WC gives Mo3TlSe3 in P63/m a calculated band gap of 0.00 eV. Experiment gives it a band gap of 0 eV (a metal, no gap).

GGA-PBE gives a neutral Ni-on-Mn antisite in quaternary Heusler MnCoNiSn in F-43m (32-atom cell) an average outward breathing displacement of the defect's nearest neighbours of 0.003 Å and a largest host-atom relaxation distance of 0.026 Å.

rVV10 gives ReFe₃ intermetallic in P6₃/mmc, no. 194 a DOS near EF (about ±0.4 eV) of 1.062 states/eV per atom.

r²SCAN gives the (112̄0) surface plane of scandium niobium carbide (ScNbC₂) in R3̄m, no. 166 (9.6 Å film) a DOS(EF) of 0.135 states/eV per atom.

GGA-PBEsol predicts that the (100) surface plane of LiCoPO₄ in I4̄, no. 82 (4.8 Å film) has an ionization potential (IP) of 5.41 eV.

GGA-PBEsol predicts that a neutral Zn vacancy (V_Zn) in rock-salt ZnO (54-atom cell, O-rich) has an E_f of 1.09 eV.

GGA-PBE predicts that the (010) surface of Hf2Ti2CN in Cmmm (7.6 Å film) has a specific surface energy of 2.43 J m-2.

HSE predicts that the (010) surface of GeSi2N4 in P21/m (4.4 Å film) has a calculated direct band gap of 1.839 eV.